Simulation summary

| Compound | Symmetry | Case | Functional | Remark | Result | experimental value |
|---|---|---|---|---|---|---|
| Bi2Te3 | - | sheet | PBE+D3(BJ) | - | electron affinity χ 4.32 eV | - |
| CuAlAsBr | I212121 | - | PBE | - | directional harmonic mean hole mass ⟨1/m_h*⟩⁻¹ 0.732 m_0; G_H 13.47 GPa; aggregate Young's modulus Y (VRH) 34.57 GPa; ν_H 0.283; longitudinal sound velocity v_l (polycrystalline) 3.359 km/s | - |
| GaBP2 | R3m | uniaxially strained by +1% along [0001], zero transverse strain | PBEsol | without LO-TO splitting | highest phonon wavenumber at q = 0 (without LO–TO splitting) 709 cm-1 | - |
| Pb2CGe | Cm | -3% biaxial strain in (100), no Poisson relaxation | LDA | doubtful | near-Fermi-level density of states (DOS, window half-width ≈ 0.4 eV) 0.311 states/eV per atom | - |
| W2MoO9 | Cmmm | uniaxial strain ε = -1.2% along [010] | PET-OMAD-S (machine-learned potential) | - | mean atomic volume 14.9 Å3/atom | - |
| WMoSe2Te2 | P-6m2 | -0.75% biaxial strain in the (0001) plane | rSCAN | - | effective mass of electrons 0.67 m_0 | - |
| NaBaZrBiO6 | F-43m | - | PBEsol | - | calculated electronic band gap 1.33 eV | - |
| Ta2O5 | Cmmm | uniaxial strain ε = +1.5% along [100] | PBE | - | directional harmonic mean hole mass ⟨1/m_h*⟩⁻¹ 2.263 m_0; energy difference ΔE with respect to the unstrained lattice 2.344 meV/atom; axial stress under uniaxial loading (tensile positive) 3.715 GPa | - |
| Mg2Zn3O5 | Imm2 | -0.5% biaxial strain in the (010) plane | PBEsol | - | unit-cell parameter a 3.217 Å; lattice parameter b 16.16 Å; c 4.537 Å; crystallographic density D_x 4.572 g/cm3; average nearest-neighbor distance ⟨d_NN⟩ 1.967 Å; minimum first-shell distance around Zn 1.967 Å | - |
| CdZnS2 | P-4m2 | at a pressure of 1.5 GPa | PBE+D3 | - | directional harmonic mean hole mass ⟨1/m_h*⟩⁻¹ 0.324 m_0 | - |
| Sn2SiGeSe8 | - | sheet, +4.8% biaxial strain in its plane | PBE | - | average nearest-neighbor distance ⟨d_NN⟩ 2.614 Å; thickness t measured between outermost atomic centres 3.001 Å; minimum first-shell distance around Sn 2.760 Å; longest Sn–X distance (X = first-shell neighbor) 2.796 Å | - |
| Nb2O5 | Pbam | uniaxially strained by +1% along [010], zero transverse strain | PBEsol | - | lowest optical-branch frequency at the BZ center (negative for an imaginary mode) 47.13 cm-1; ⟨ε_∞⟩ 4.395; directionally averaged long-wavelength refractive index 2.096 | unstrained Nb2O5 (B, C2/c): refractive index = 2.64 (at 632.8 nm) |
| TiTaRuCo5 | Pmm2 | -1% equibiaxial strain in (100) | MACE-MPA-0 (machine-learned potential) | - | mean atomic volume 12.3 Å3/atom | - |
| CoAgAl | P3m1 | +2.4% equibiaxial strain in (0001) | EAM (force field) | - | mean atomic volume 15.3 Å3/atom | - |
| GaS | - | sheet, on the lattice of GaSe | rSCAN | - | calculated electronic band gap 1.85 eV | - |
| ReSTe | R3m | +1% biaxial strain in the (0001) plane | r2SCAN+D3(BJ) | - | mean atomic volume 20.8 Å3/atom | unstrained ReSTe (F-43m): volume = 21.19 Å³/atom (diffraction) |
| AlB5N6 | P-6m2 | - | LDA | - | calculated smallest direct gap 3.564 eV | - |
| BiTaSe4 | Cm | +2% biaxial strain in the (100) plane | PBE+D3(BJ) | - | unit-cell parameter a 12.28 Å; lattice parameter b 3.692 Å; c 6.913 Å; crystallographic density D_x 7.612 g/cm3; average nearest-neighbor distance ⟨d_NN⟩ 2.633 Å; minimum first-shell distance around Se 2.507 Å | - |
| rhombohedral SbI3 | R-3 | -0.5% biaxial strain in the (0001) plane | PET-OMat-S+D3(BJ) (machine-learned potential) | - | energy difference ΔE with respect to the unstrained lattice 0.179 meV/atom; mean in-plane normal stress in the tension-positive convention -0.154 GPa | - |
| Ba2LaRuO6 | R-3 | at 10 GPa | PBE0@PBE | - | highest spin magnetic moment among all atomic sites 1.987 μB | Ba2LaRuO6 (P-1) at ambient pressure: ordered moment = 1.96 μB (powder, for Ru, neutron diffraction) |
| TaNbC2 | P-6m2 | - | PBEsol | - | near-Fermi-level density of states (DOS, window half-width ≈ 0.2 eV) 0.447 states/eV per atom | - |
| In3GaP2As2 | P-4m2 | +1.5% shear strain between [100] and [001] | PBE | - | calculated electronic band gap 0.00 eV | - |
| LaYAl2O6 | P4/mmm | - | RPBE | doubtful | directional harmonic mean hole mass ⟨1/m_h*⟩⁻¹ 0.880 m_0 | - |
| TaWS4 | P-6m2 | +0.5% equibiaxial strain in (0001) | PBE+D3(BJ) | - | unit-cell parameter a 3.244 Å; c 12.02 Å; crystallographic density D_x 7.471 g/cm3; average nearest-neighbor distance ⟨d_NN⟩ 2.440 Å; minimum first-shell distance around Ta 2.454 Å; longest Ta–X distance (X = first-shell neighbor) 2.454 Å | - |